First-principles data

formula & space group & case & method & result & expt. \\
\hline
MoRu$_2$Ni$_2$ & I4mm & W$_\text{Mo}$, 1/5 substitution & DFT-r2SCAN & lattice constant a 2.633 Å; lattice constant c 18.40 Å; mean distance from the doped site to its 12 nearest neighbours 2.671 Å; change in volume per atom 0.136 % & - \\
chalcopyrite ZnSnAs$_2$ & - & Ir$_\text{Sn}$, dopant: Ir, 25% & DFT-r2SCAN & lattice constant a 5.812 Å; lattice constant c 11.54 Å; mean distance from the doped site to its 4 nearest neighbours 2.378 Å; change in volume per atom -3.701 % & - \\
Ge$_2$Si & P$\bar{3}$m1 & - & DFT-r2SCAN & lattice constant a 3.952 Å; lattice constant c 19.34 Å & - \\
CaRh2In & R-3m & - & DFT-r2SCAN & lattice constant a 4.603 Å; lattice constant c 14.76 Å; density 6.637 g/cm³; mean distance to the nearest neighbour 2.685 Å; mean distance from Ca to its 2 nearest neighbours 2.728 Å & - \\
Cu$_3$PS$_4$ & P$\bar{4}$3m & - & DFT-r2SCAN & lattice constant a 5.159 Å & - \\
LaYNi$_4$Ga$_2$ & P$\bar{6}$m2 & Co$_\text{Ni}$ (next to 3 Ga, 1 La, 3 Ni and 3 Y), 1/16 substitution & DFT-r2SCAN & lattice constant a 4.141 Å; lattice constant c 9.298 Å; mean distance from the doped site to its 10 nearest neighbours 2.662 Å; change in volume per atom -0.006 % & - \\
Y$_2$VO$_5$ & C2/c & - & DFT-r2SCAN & lattice constant a 15.05 Å; lattice constant b 6.830 Å; lattice constant c 10.26 Å; β of the conventional cell 121.7 ° & - \\
orthorhombic AgCNS & - & Te$_\text{S}$, 1/8 substitution & DFT-r2SCAN & lattice constant a 7.056 Å; lattice constant b 11.27 Å; lattice constant c 4.236 Å; mean distance from the doped site to its nearest neighbour 2.032 Å; change in volume per atom 3.917 % & - \\
InGaN$_2$ & R3m & C$_\text{N}$ (next to 1 Ga and 3 In), 1/14 substitution & DFT-r2SCAN & lattice constant a 3.359 Å; lattice constant c 16.70 Å; mean distance from the doped site to its 4 nearest neighbours 2.085 Å; change in volume per atom 0.662 % & - \\
Sn$_5$Ge$_4$Si$_3$ & Cm & Bi$_\text{Sn}$ (next to 1 Ge and 3 Sn), 1/15 substitution & DFT-r2SCAN & lattice constant a 15.78 Å; lattice constant b 4.226 Å; lattice constant c 10.15 Å; mean distance from the doped site to its 4 nearest neighbours 2.806 Å; change in volume per atom 0.774 % & - \\
YAlO3 & Pnma & - & DFT-HSE06 & lattice constant a 5.328 Å; lattice constant b 7.360 Å; lattice constant c 5.166 Å; density 5.373 g/cm³; mean distance to the nearest neighbour 1.970 Å; shortest distance between two atoms 1.896 Å & a = 3.68 Å (perovskite, pseudocubic one-formula cell, on the paper's own axes), density = 5.37 g/cm³ (perovskite, single crystal) \\
Ge$_2$STe & Pmc2$_1$ & - & r2SCAN+rVV10 & lattice constant a 3.876 Å; lattice constant b 4.616 Å; lattice constant c 11.09 Å & - \\
BaZn$_2$GeSi & I4mm & - & DFT-r2SCAN & lattice constant a 4.520 Å; lattice constant c 10.27 Å & - \\
fluorite-type PtSn$_2$ & - & Ge$_\text{Pt}$, 1/8 substitution & DFT-r2SCAN & lattice constant a 6.530 Å; mean distance from the doped site to its 8 nearest neighbours 2.911 Å; change in volume per atom 2.272 % & - \\
ZnMn2Te4 & I41/amd & - & DFT-r2SCAN & lattice constant a 8.146 Å; lattice constant c 11.56 Å & - \\
Ga$_7$AlN$_5$P$_3$ & P3m1 & - & DFT-r2SCAN & lattice constant a 3.415 Å; lattice constant c 22.59 Å & - \\
PtPd$_3$Al$_3$Ge & R3 & In$_\text{Pd}$, 1/12 substitution & DFT-r2SCAN & lattice constant a 7.005 Å; lattice constant c 8.459 Å; mean distance from the doped site to its 13 nearest neighbours 2.886 Å; change in volume per atom 2.385 % & - \\
Zr$_6$NO & R$\bar{3}$ & As$_\text{N}$, 1/4 substitution & DFT-r2SCAN & lattice constant a 5.695 Å; lattice constant c 16.02 Å; mean distance from the doped site to its 6 nearest neighbours 2.568 Å; change in volume per atom 3.480 % & - \\
Y$_3$TaPt$_{12}$ & P4/mmm & - & DFT-r2SCAN & lattice constant a 4.058 Å; lattice constant c 16.30 Å & - \\
rocksalt GaN & Fm$\bar{3}$m & Ag$_\text{Ga}$, 1/16 substitution & DFT-r2SCAN & lattice constant a 4.245 Å; mean distance from the doped site to its 6 nearest neighbours 2.231 Å; change in volume per atom 2.048 % & - \\
RuCo$_2$Ga$_4$ & I4/mmm & - & DFT-r2SCAN & lattice constant a 5.739 Å; lattice constant c 5.823 Å; density 8.619 g/cm³; mean distance to the nearest neighbour 2.497 Å; mean distance from Ru to its 8 nearest neighbours 2.497 Å & - \\
TiAl3-type Pd3In & I4/mmm & V substituting for In, 1 in 8 & DFT-r2SCAN & lattice constant a 4.080 Å; lattice constant c 7.605 Å; mean distance from the doped site to its 12 nearest neighbours 2.772 Å; change in volume per atom -0.961 % & - \\
BaPt$_2$Al$_2$ & Cmme & Zn$_\text{Al}$ (4-fold site), 1/12 substitution & DFT-r2SCAN & lattice constant a 6.217 Å; lattice constant b 6.472 Å; lattice constant c 10.44 Å; mean distance from the doped site to its 4 nearest neighbours 2.658 Å; change in volume per atom -0.133 % & - \\
Ru$_4$FeIr$_4$ & I4/mmm & - & DFT-PBEsol & lattice constant a 8.008 Å; lattice constant c 3.761 Å; density 16.92 g/cm³; mean distance to the nearest neighbour 2.642 Å; shortest distance between two atoms 2.622 Å & - \\
HfFe$_5$ & F$\bar{4}$3m & Ti$_\text{Hf}$, 1/4 substitution & DFT-PBEsol & lattice constant a 6.663 Å; mean distance from the doped site to its 16 nearest neighbours 2.769 Å; change in volume per atom -1.433 % & - \\
Ba$_3$In$_2$O$_5$Cl$_2$ & I4/mmm & - & DFT-r2SCAN & lattice constant a 4.254 Å; lattice constant c 25.13 Å & a = 4.236, c = 24.929 Å (diffraction) \\
Zr$_4$Ta$_4$Se$_{15}$S & P3m1 & - & r2SCAN+D3(BJ) & lattice constant a 7.254 Å; lattice constant c 12.37 Å & - \\
CaIn$_3$ & P6$_3$/mmc & - & DFT-r2SCAN & lattice constant a 6.766 Å; lattice constant c 5.230 Å & - \\
Sc2S2BrI & Pmm2 & Se substituting for Br, 1 in 4 & r2SCAN+D3(BJ) & lattice constant a 3.832 Å; lattice constant b 5.078 Å; lattice constant c 8.343 Å; mean distance from the doped site to its 2 nearest neighbours 2.699 Å; change in volume per atom -1.335 % & - \\
La$_3$CSb & Pm$\bar{3}$m & - & DFT-r2SCAN & lattice constant a 5.188 Å; density 6.546 g/cm³; mean distance to the nearest neighbour 2.809 Å; mean distance from Sb to its 12 nearest neighbours 3.669 Å & - \\
γ-Ti$_3$O$_5$ & - & vanadium substituting for Ti (site 2 of 2), 1/12 substitution & DFT-r2SCAN & lattice constant a 10.15 Å; lattice constant b 5.051 Å; lattice constant c 7.153 Å; mean distance from the doped site to its 6 nearest neighbours 2.062 Å; change in volume per atom 0.665 % & - \\
BaIrO3 & C2/c & - & DFT-r2SCAN & lattice constant a 5.741 Å; lattice constant b 9.923 Å; lattice constant c 14.39 Å; β of the conventional cell 91.67 ° & a = 5.746, b = 9.929, c = 14.343 Å (6-layer polytype, polycrystal, powder X-ray diffraction, on the paper's own axes) \\